Simulation summary

NiCr₂B₂ (Immm) / HSEsol / density of states N(E) averaged over approximately EF ± 0.2 eV 0.307 states/eV per atom
GaAl4As4Sb (Imm2), +0.75% biaxial strain in the (001) plane / DFT (r2SCAN) / conduction-band effective mass 0.18 mₑ
Hg₂Cd₅Se₂Te₅ (R3m) / SevenNet-l3i5+D3(BJ) (machine-learned potential) / B0 40 GPa
ordered AlAs₀.₈Sb₀.₂ (Imm2) / PET-MAD-S 1.6 (machine-learned potential) / atomic volume 24.1 A^3/atom
C₂₄H₁₆ (P2₁), under an applied pressure of 4 GPa / rVV10 / lattice parameter a 5.864 Å / b lattice parameter 6.543 Å / c-axis lattice parameter 16.27 Å / mass per unit volume 1.625 g/cc / mean nearest-neighbour (NN) spacing 1.149 Å / minimum first-shell coordination distance d_min of H 1.083 Å [measured: C24H16 (P21): a = 6.157, b = 7.252, c = 16.757 Å (single crystal, single-crystal X-ray diffraction, on the paper's own axes)]
LaGdO₃ (P6₃/mmc) / PBEsol+SOC / conduction-band effective mass 0.46 mₑ
ordered PbHgS₀.₅Se₁.₅ (P3m1) / DFT (PBEsol) / calculated minimum vertical band gap 0.421 eV
CS2 (P42/mnm) / r2SCAN+D3(BJ) (remark: without LO-TO splitting) / ω_max(Γ) 1543 cm^-1 [measured: CS2 (Cmce): highest zone-centre phonon 1530 cm⁻¹ (ATR infrared)]
ordered InTe₀.₅Se₀.₅ (P6̄m2) / vdW-DF2 / lowest zone-center optical phonon frequency (negative if imaginary) 15.21 cm^-1
Au3NbS3Se (R3m) / DFT (r2SCAN) / B0 38 GPa
Cu₂Ni₄Co (C2/m) / PBEsol+SOC / net magnetic moment μ 0.52 μ_B/atom
Sn₂InPd₄Sb (I4/mmm) / hybrid DFT (HSE06) (remark: doubtful) / density of states N(E) averaged over approximately EF ± 0.2 eV 0.472 states/eV per atom
V6CoSi7 (P4/mmm) / PET-OMat-S (machine-learned potential) / formation enthalpy -0.29 eV per atom
InCuCo₃Sb (P3m1) / SevenNet-l3i5 (machine-learned potential) / lowest zone-center optical phonon frequency (negative if imaginary) 70.50 cm^-1
ordered HfSe₁.₇₅Te₀.₂₅ (P3m1), at the lattice parameters of Pt₄Se₇Te / rVV10 / density of states N(E) averaged over approximately EF ± 0.4 eV 0.211 states/eV per atom
Ge₂BiSbTe₆ (Cm) / DFT (PBEsol) / calculated bandgap energy 0.00 eV